At the PBE+D3(BJ) level, InSb [P4/nmm] (remark: doubtful) shows a density of states within about 0.2 eV of the Fermi energy of 0.262 states/eV per atom and a mean magnitude of the group velocity on the Fermi surface of 6.338 10⁵ m/s.
At the RPBE level, Fe6GeSi [P4/mmm] shows a density of states within about 0.2 eV of the Fermi energy of 0.718 states/eV per atom, a spin polarization near the Fermi level of -58.88 % and a largest atomic spin magnetic moment of 2.190 μB.
According to PBEsol, Ca2Ge [P63/mmc] has an atomic volume of 25.6 A^3/atom. Measurements on Ca2Ge (P63mc) find a volume of 31.39 Å³/atom (diffraction).
According to PBE, Sr2HfZrO6 [Amm2] has a calculated smallest valence-to-conduction band gap at the same k-point of 3.933 eV.
At the PBEsol level, tetragonal intermetallic GdSn₃ [P4/mmm] shows a length of lattice vector a of 4.646 Å, a lattice parameter c of 4.644 Å, a crystallographic density D_x of 8.503 g/cm3 and a mean nearest-neighbour (NN) spacing of 3.285 Å.
According to PBE+D3(BJ), tetragonal SnSb (tin antimonide) [P4/mmm] has a calculated bandgap of 0.00 eV. In the lab, SnSb (phase not stated) shows a band gap of 0 eV (a metal, no gap).
According to PBE+D3(BJ), wurtzite InP [P6₃mc] (biaxially strained by +2% in the (0001) plane) has an atomic volume of 26.8 A^3/atom. As measured, unstrained InP (F-43m) has a volume of 25.03 Å³/atom (diffraction).
According to PBEsol, CdSnO3 [Pnma] (remark: doubtful: it includes the strain energy of another functional's geometry) has an energy relative to the C2/m phase of -80.92 meV atom⁻¹.
At the HSE06@PBE level, rhombohedral ordered Mg₀.₅Zn₀.₅Te [R3m] shows a calculated smallest valence-to-conduction band gap at the same k-point of 2.186 eV.
According to r2SCAN, orthorhombic ZnInAlO₄ (zinc indium aluminum oxide) [Imma] has an atomic volume of 11.1 A^3/atom.
According to PBEsol, B2 MgLa has a density of states within about 0.2 eV of the Fermi energy of 1.005 states/eV per atom, a mean magnitude of the group velocity on the Fermi surface of 3.698 10⁵ m/s, a Hill shear modulus of 21.68 GPa, a VRH Young's modulus of 54.31 GPa, a c11 of 48.18 GPa and a c12 of 30.85 GPa.
According to PBEsol, BaNiSe2 [R-3m] has an atomic volume of 23.5 A^3/atom.